First-principles data

With HSE06@PBE, we obtain for Si2GeO6 (space group C222) (-0.8% biaxial strain in the (001) plane) a theoretical E_g (direct) of 6.448 eV.

Calculations on VTi3Si8 (space group Pmm2) with MACE-MPA-0 (machine-learned potential) yield a V/N of 13.9 A^3/atom.

Calculations on rhombohedral potassium niobate with r2SCAN meta-GGA yield a V/N of 13.0 A^3/atom. As measured, KNbO3 (P4mm) has a volume of 12.98 Å³/atom (diffraction).

Calculations on sodium oxide (space group Pn-3m) with revPBE yield a theoretical band gap of 0.69 eV.

Calculations on Li4VH4 (space group I4/m) with DFT (PBEsol) (remark: not the ground state) yield a theoretical band gap of 0.00 eV.

Calculations on a two-dimensional (2D) nanosheet of Bi3AsSe6 (uniaxial ε = +4.8% along the shortest lattice translation) with DFT (PBE) yield an effective mass of electrons of 0.12 m_e.

With r2SCAN+rVV10, we obtain for platinum monogermanide (space group R-3m) (same cell size and shape as SnGe) an electronic density of states near the Fermi level (within about 0.2 eV) of 1.291 states/eV per atom and a ⟨v_F⟩ of 2.680 10⁵ m/s.

Calculations on LaAl2Ge2 (space group P-3m1) (under biaxial strain of +0.75% in the (0001) plane) with DFT (PBE) (remark: without LO-TO splitting) yield a highest optical phonon frequency at Γ of 270 cm⁻¹.